First-principles data

formula & symmetry & functional & remark & ΔEf [eV atom⁻¹] & experimental value \\
\hline
EuCd2P2 & P-3m1 & RPBE & - & -0.61 & - \\
Li3Al2 & R-3m & PBEsol & - & -0.18 & - \\
polydymite (trinickel tetrasulfide) & - & B3LYP & - & -0.44 & formation enthalpy -301.1 kJ/mol (298.15 K, assessed value in thermochemical tables) \\
A15 Zr3Au & - & RPBE & - & -0.34 & - \\
barium zinc tungstate (Ba2ZnWO6) & Fm-3m & vdW-DF3-opt2 & - & -2.69 & - \\
sillenite-type bismuth silicon oxide & - & r2SCAN & - & -1.46 & - \\
cubic calcium zirconium trioxide & - & r2SCAN & - & -3.40 & CaZrO3 (Pnma): formation enthalpy -1767 kJ/mol (298 K, Kubaschewski's thermochemical tables) \\
AgAsSe2 & R-3m & OFR2 & - & -0.09 & AgAsSe2 (phase not stated): formation enthalpy -54.4 kJ/mol (298 K, EMF) \\
monoclinic germanium monophosphide & - & PBE0 & it relaxed far from the starting structure & -0.03 & formation enthalpy -21 kJ/mol, or -0.109 eV/atom (298.15 K) \\
half-Heusler titanium nickel stannide & F-43m & MACE-MPA-0 (a learned potential that was trained on PBE), at its own relaxed structure and not DFT's & - & -0.52 & - \\
2H-molybdenum(IV) selenide & - & BLYP & it relaxed far from the starting structure & -0.62 & formation enthalpy -234.4 kJ/mol (298 K, fluorine combustion calorimetry) \\
CaC2-type lutetium dicarbide & I4/mmm & HSEsol & - & -0.20 & formation enthalpy -117 kJ/mol, or -0.404 eV/atom (298 K) \\
half-Heusler MnPtSn & F-43m & r²SCAN+rVV10 & - & -0.54 & - \\
lithium nitrate (LiNO3) & R-3c & vdW-DF3-opt2 & - & -1.12 & formation enthalpy -115.47 kcal/mol (298 K) \\
NbMn2 & P63/mmc & optB86b-vdW & - & -0.19 & formation enthalpy -0.156 eV per atom (at 298 K, by drop calorimetry) \\
terbium(III) nitride (TbN) & Fm-3m & optB88-vdW & - & -1.91 & formation enthalpy -350 kJ/mol, or -1.8 eV/atom (powder, 298 K, oxide melt solution calorimetry) \\
Pb3BiV3O12 & Cc & HSE06+D3 & - & -1.91 & - \\
Heusler Ru2HfSn & Fm-3m & PBEsol & - & -0.62 & - \\
lanthanum zirconium oxide pyrochlore & - & PBE+D3 & - & -3.56 & formation enthalpy -4102 kJ/mol (powder, 298 K, high-temperature oxide melt drop solution calorimetry) \\
lutetium monosilicide (LuSi) & Cmcm & r2SCAN & - & -0.84 & - \\
BaMn2Sb2 & I4/mmm & PBE+D3 & D3 may have made this false & -0.49 & - \\
Magnéli phase W10O29 & - & r²SCAN+rVV10, corrected for spin-orbit coupling & - & -2.31 & formation enthalpy -16200 kJ/mol for W20O58, or -2.15 eV/atom (monoclinic) \\
CaFeSi2O6 & C2/c & RPBE & - & -2.33 & formation enthalpy -2843.4 kJ/mol, or -2.947 eV/atom (hedenbergite, 298 K) \\
1T-PtS2 & P-3m1 & r²SCANh & - & -0.47 & formation enthalpy -0.3759 eV/atom \\
Mn3Ta2O8 & I41/a & r2SCAN & - & -2.58 & - \\
full-Heusler Ni2TiIn & - & r2SCAN & - & -0.37 & formation enthalpy -114 kJ/mol, or -0.295 eV per atom (by high-temperature direct reaction calorimetry) \\
manganese selenophosphate (MnPSe3) & R-3 & r²SCAN0 & - & -0.66 & - \\
K3GdF6 & P21/c & BLYP & - & -3.43 & - \\
dirubidium carbonate (Rb2CO3) & P21/c & B3LYP & - & -1.85 & formation enthalpy -269.6 kcal/mol (298 K) \\
orthorhombic OsB2 & Pmmn & LDA & - & -0.22 & - \\
anglesite (PbSO4) & Pnma & r2SCAN & - & -1.59 & formation enthalpy -919.94 kJ/mol, or -1.5891 eV/atom (anglesite, 298 K) \\
schafarzikite (FeSb2O4) & - & revPBE+D3 & D3 may have made this false & -1.15 & - \\